Computed values

When Cd4SSe2Te in Amm2 is calculated with r2SCAN, the calculated widest gap near the Fermi level is 0.620 eV and the calculated gap between filled and empty levels is 0.620 eV. We ran HSE06 on In_Cd in Pb5CdS6 in P-3m1 (1 of 4 replaced) and found that its calculated widest gap near the Fermi level is 0.753 eV and its calculated gap between filled and empty levels is 0.000 eV. We ran HSE06 on neutral Mn_i in ZnMn3O7 in R-3 (supercell of 44 atoms) (remark: not the ground state) and found that its calculated widest gap near the Fermi level is 2.195 eV, its calculated gap between filled and empty levels is 0.089 eV, its net spin moment of the cell is 43 μB and its largest spin moment on one atom is 4.307 μB. When Se_S (3-fold site) in AgAuS2 in P21/c (12.5% Se-doped) is calculated with HSE06 (remark: doubtful: the k-points may have missed a band edge, or a crossing of bands), the calculated widest gap near the Fermi level is 1.108 eV and the calculated gap between filled and empty levels is 1.108 eV. We ran HSE06 on neutral Vac_N (next to 5 Sc and 1 Y) in YSc2N3 in P21/m (supercell of 24 atoms) and found that its calculated widest gap near the Fermi level is 0.588 eV and its calculated gap between filled and empty levels is 0.000 eV. We ran HISS on neutral Vac_O (site 3 of 4) in Lu2ZnO4 in C2/m (supercell of 28 atoms) and found that its calculated widest gap near the Fermi level is 3.457 eV and its calculated gap between filled and empty levels is 3.457 eV. When W_Sr (12-fold site) in n = 2 Ruddlesden–Popper Sr3Ti2O7 (1 of 12 replaced) is calculated with DD-r2SCANH (remark: doubtful: the moment doesn't fit the electron count, so bands are partly filled on this k-mesh), the calculated widest gap near the Fermi level is 2.098 eV, the calculated gap between filled and empty levels is 0.000 eV, the net spin moment of the cell is 3 μB and the largest spin moment on one atom is 1.668 μB. In the lab, undoped Sr3Ti2O7 (I4/mmm) shows a band gap of 3.44 eV (powder, 295 K, diffuse reflectance). We ran HSE12 on neutral Vac_Ba in BaZnCl4 in Pbcn (supercell of 24 atoms) and found that its calculated widest gap near the Fermi level is 5.585 eV, its calculated gap between filled and empty levels is 0.000 eV, its net spin moment of the cell is 2 μB and its largest spin moment on one atom is 0.298 μB.